- bcc vanadium, Hf on a lattice site (Hf_V), 1-in-32 replacement: PBE lattice constant a 3.015 Å, ⟨d⟩ from the doped site to its 8 NNs 2.724 Å, change in cell volume per atom 1.935 %
- ordered Sc₀.₆Al₀.₄N in R3̄m: PBEsol lattice constant a 3.060 Å, lattice parameter c 37.16 Å
- rock-salt hafnium nitride, W dopant on a Hf site (WHf), W doping level: 25%: PBE lattice constant a 4.490 Å, ⟨d⟩ from the doped site to its 6 NNs 2.260 Å, change in cell volume per atom -2.942 %
- CoFe in Pm3̄m: LDA lattice constant a 2.763 Å, density ρ 9.038 g/cm³, nearest-neighbor distance averaged over all atoms 2.393 Å, shortest interatomic distance 2.393 Å [measured: a = 2.85 Å (B2, 298 K), density = 8.2 g/cm³ (wairauite)]
- IrWO₅ in Amm2: PBEsol lattice constant a 3.770 Å, unit-cell parameter b 3.923 Å, lattice parameter c 12.35 Å, density ρ 8.290 g/cm³, nearest-neighbor distance averaged over all atoms 1.893 Å, shortest interatomic distance 1.795 Å
- BiIn2SbTe6 in Cm: PBE+D3(BJ) lattice constant a 7.463 Å, unit-cell parameter b 4.306 Å, lattice parameter c 19.68 Å
- ThCr2Si2-type LaCo₂P₂: PBEsol lattice constant a 3.727 Å, lattice parameter c 11.07 Å, density ρ 6.886 g/cm³, nearest-neighbor distance averaged over all atoms 2.371 Å, shortest interatomic distance 2.191 Å [measured: a = 3.815, c = 11.04 Å]
- ordered CdS₀.₇₅Se₀.₂₅ in P4̄3m, P dopant on a S site (PS), 1-in-12 replacement: PBE lattice constant a 6.002 Å, ⟨d⟩ from the doped site to its 4 NNs 2.525 Å, change in cell volume per atom -0.019 %